Computed values

Crystal	Space group	Case	Functional	Remark	Volume [Å³/atom]	experiment
Zr6AlO	R-3	-	PBEsol	-	19	-
Ca2RuRhN2	Pmmm	-	PET-MAD-S 1.6 (machine-learned potential)	-	16	-
ScTiZr6Cu4	I4mm	-1.2% equibiaxial strain in (001)	r2SCAN	-	19	-
MgYSn2	P4/mmm	-	rMS-RPBEl	-	25	-
Mg2AgInSe4	I-42m	-1.5% biaxial strain in the (100) plane	r2SCAN	-	27	-
carborundum	P3m1	+3% equibiaxial strain in (11-20)	HSE06	-	11	unstrained SiC (24-layer polytype, R3m): volume 10.37 Å³/atom (diffraction)
Al4N3As	P3m1	under an applied pressure of 3 GPa	TM	-	13	-
cadmium carbodiimide	R-3m	-1.5% uniaxial strain parallel to [11-20]	BLYP	-	14	unstrained CdCN2 (R-3m): volume 13.10 Å³/atom (diffraction)
Cs4AuCuAs2	C2/m	at 2 GPa	PBEsol+D3	-	30	-
NaBaSeF	P4/nmm	-	N12	-	24	-
FeCuN	P4/nmm	under an applied pressure of 12 GPa	r2SCAN-L	doubtful	9	-
Zr2CoAl8	P4/mmm	-	MACE-MPA-0 (machine-learned potential)	-	16	-
VS	Pnma	+1% biaxial strain in the (001) plane	HSE06	-	14	unstrained VS (Pnma): volume 14.11 Å³/atom (diffraction)
ZrPt2SSe5	P3m1	+2.25% uniaxial strain parallel to [0001]	optB88-vdW	-	23	-
Ag2Si	R-3m	-	AM05	-	17	-
lithium indium ditelluride	P-3m1	under an applied pressure of 6 GPa	revTPSS	-	24	-
KGeSb	P3m1	-	SCAN	-	32	-
InFeF6	P-1	-	r2SCAN	-	14	-
Y2Sc2AlN5	R3m	+2% uniaxial strain parallel to [1-100]	HSE06	-	12	-
Hg3MgSeTe3	Pmm2	-	PET-MAD-S 1.6+D3(BJ) (machine-learned potential)	-	33	-
V6N	P-31m	-	r2SCAN-L	-	12	-
InGaB2As3Sb	Cm	-	r2SCAN	-	20	-
Ti3SnC	Pm-3m	-	PET-OMat-S (machine-learned potential)	-	15	-
PtAu	P4/mmm	3/3 SL	r2SCAN	-	16	-